Computed values

formula, symmetry, case, experimental value, method, remark, result
GaSnSe3, P-31m, -0.75% biaxial strain in the (0001) plane, -, HSE06+D3(BJ), -, volume per atom 24.2 Å^3/atom
monoclinic Ag4SiGeS6, #8, -, -, r2SCAN meta-GGA, -, calculated smallest valence-to-conduction band gap at the same k-point 0.561 eV
tetragonal Rh2PdAl, #123, -, -, DFT (PBEsol), -, wavenumber of the lowest-lying optical phonon at the Brillouin zone centre (negative if imaginary) 136.5 cm^-1
tetragonal CdZn4Se5, #119, on the lattice of MgZn4Se5, "Cd0.2Zn0.8Se (alloy, zincblende, F-43m): band gap 2.37 eV (film, 300 K, spectroscopic ellipsometry)", TPSSh, -, calculated electronic band gap 1.92 eV
trigonal mercuric oxide, #154, "+4.5% biaxial strain in the (11-20) plane, other dimensions held", -, HSE12s, -, calculated smallest valence-to-conduction band gap at the same k-point 3.111 eV
rhombohedral In3Al4P4Sb3, #160, -, -, PET-OMat-S (machine-learned potential), -, E_f -0.21 eV atom⁻¹
SnGe3Te4, P3m1, -, -, vdW-DF3-opt2, -, E_f -0.04 eV atom⁻¹
tetragonal Al2SnTe, #122, -, -, DFT (PBEsol), -, E_f -0.06 eV atom⁻¹
monoclinic ScGe2SbSeS4, #8, -, -, HSE06 hybrid DFT, -, calculated electronic band gap 1.64 eV
trigonal C2GeSi9, #156, -, -, WC, doubtful: it includes the strain energy of another functional's geometry, E_f 0.30 eV atom⁻¹
AlInN2, Pmn21, -, -, r2SCAN meta-GGA, -, crystallographic density Dx 5.530 g/cm3; average distance from each atom to its closest neighbor 1.945 angstrom; a-axis lattice constant 3.295 angstrom; lattice constant b 5.861 angstrom; cell length c 5.281 angstrom; mean bond length between the In site and its 4 nearest neighbours 2.143 angstrom
hexagonal molybdenum monoarsenide, #187, -, -, r2SCAN meta-GGA, -, e-ph resistivity at 300 K (I ∥ ab) 16.03 uOhm cm; c-axis electron-phonon resistivity at 300 K 12.07 uOhm cm; λ 0.267; mean free path le of conduction electrons at 300 K 9.232 nm
NaGaO2, R-3m, +2% biaxial strain in the (0001) plane, -, PET-OMat-S (machine-learned potential), -, wavenumber of the lowest-lying optical phonon at the Brillouin zone centre (negative if imaginary) 153.8 cm^-1
hexagonal TiPdAs, #189, -, -, TPSS, -, total magnetic moment per atom 0.19 μB per atom
orthorhombic SnHg3Se2Te2, #42, on the lattice of SnPb3Se2Te2, -, r2SCAN meta-GGA, -, average distance from each atom to its closest neighbor 2.737 angstrom; mean bond length between the Hg site and its 6 nearest neighbours 3.253 angstrom
In2Al2P3As, P-4m2, "+3% uniaxial strain along [110], other dimensions held", -, DFT (PBEsol), -, calculated smallest valence-to-conduction band gap at the same k-point 0.953 eV
orthorhombic Rb2AuCl, #63, -1.2% uniaxial strain along [010], -, DFT (PBEsol), -, volume per atom 35.2 Å^3/atom
In2Ga2Sb3As, P3m1, "+3% biaxial strain in the (0001) plane, other dimensions held", -, DFT (PBEsol), -, wavenumber of the lowest-lying optical phonon at the Brillouin zone centre (negative if imaginary) 30.50 cm^-1
YSc5AlN7, R3m, -3% uniaxial strain along [1-100], -, r2SCAN meta-GGA, -, a-axis lattice constant 3.120 angstrom; cell length c 54.73 angstrom; crystallographic density Dx 4.648 g/cm3; average distance from each atom to its closest neighbor 2.185 angstrom; minimum first-shell coordination distance d_min of Al 2.061 angstrom; maximum first-shell bond length around aluminum 2.179 angstrom
monoclinic Ba3LaO4, #12, -, -, HISS, without LO-TO splitting, highest optical phonon frequency at Γ 376 cm^-1
cubic La4Sb3As, #221, -, -, DFT (PBEsol), -, incompressibility 60 GPa
trigonal silver aluminum selenide, #156, +0.75% uniaxial strain along [1-100], -, CHGNet 0.3.0 (machine-learned potential), -, "energy difference ΔE with respect to the unstrained lattice 0.138 meV/atom; σ (uniaxial, tension positive) 0.326 GPa"
triclinic GaAsS3Se, #1, -, -, DFT (PBEsol), -, E_f -0.24 eV atom⁻¹
orthorhombic HfZr2TiN4, #25, -, -, GAM, -, E_f -0.99 eV atom⁻¹